Computed values

[CHGNet 0.3.0 (machine-learned potential)] kesterite-type Cu₂ZnGeSe₄: V/N = 23 A^3/atom; vs measured: Cu2ZnGeSe4 (I-42m): volume 21.73 Å³/atom (diffraction)
[PBE] wurtzite AlP (P63mc): V/N = 21 A^3/atom
[vdW-DF-C09] InGaSbCl (P3m1, no. 156): V/N = 28 A^3/atom
[r2SCAN] NbMo₃ (Cmmm, no. 65): V/N = 16 A^3/atom
[PBEsol] Ba2In2O5 (Pmm2): V/N = 17 A^3/atom; vs measured: Ba2In2O5 (Ima2): volume 16.97 Å³/atom (diffraction)
[PBEsol] Pb2ZrTiO6 (P4/mmm): V/N = 13 A^3/atom
[PBEsol] MnPb (P2₁3, no. 198): V/N = 19 A^3/atom
[PET-OMat-S (machine-learned potential)] ThRh2Si2 (I4/mmm): V/N = 17 A^3/atom